Calculated properties

We ran PBEsol on K4NiPdS4 (C2/m, no. 12) and found that its computed smallest direct gap is 0.979 eV.
We ran HSE12s on sulphur (S) (P-1, no. 2) and found that its computed smallest direct gap is 3.361 eV.
When ordered Ga0.625Al0.375P (Amm2, no. 38) (uniaxial ε_[001] = -3%, ε⊥ = 0) is calculated with PBEsol, the computed smallest direct gap is 1.187 eV.
We ran mTASK on Cs2NaSbO4 (I-4, no. 82) (at 2 GPa) and found that its computed smallest direct gap is 5.295 eV.
When ordered Cs0.25Rb0.25K0.5CaBi (I4mm, no. 107) is calculated with HSE06, the computed smallest direct gap is 1.533 eV.
When Sc2H2FBr3 (P3m1, no. 156) (+2.25% [11-20]/[0001] shear strain) is calculated with HSE06+D3, the computed smallest direct gap is 4.109 eV, the energy relative to the unstrained cell is 0.247 meV/atom and the shear stress is 0.072 GPa.
When Ag2CdGeS4 (I-42m, no. 121) is calculated with B1WC, the computed smallest direct gap is 1.463 eV. As measured, Ag2CdGeS4 (Pna21) has a band gap of 2.32 eV (UV/vis/NIR diffuse reflectance).
When ordered Rb0.5K0.5P3 (I422, no. 97) is calculated with PBEsol, the computed smallest direct gap is 0.920 eV.
When ordered PbS0.5Se0.5 (P4/mmm, no. 123) is calculated with HSEsol, the computed smallest direct gap is 0.673 eV. Measurements on PbS0.5Se0.5 (alloy, Fm-3m) find a band gap of 0.33 eV (300 K).
We ran LDA on Ge2N2O (Imm2, no. 44) (biaxially strained by +1% in the (100) plane) and found that its computed smallest direct gap is 3.439 eV.
When In3AsS3 (Cm, no. 8) (biaxially strained by -0.75% in the (010) plane) is calculated with HSE06, the computed smallest direct gap is 1.389 eV, the energy relative to the unstrained cell is 0.738 meV/atom and the mean in-plane stress, positive in tension is -0.512 GPa.
When an ultrathin sheet of GeBiSbSe4 is calculated with GW (G0W0@r2SCAN), the computed smallest direct gap is 0.935 eV.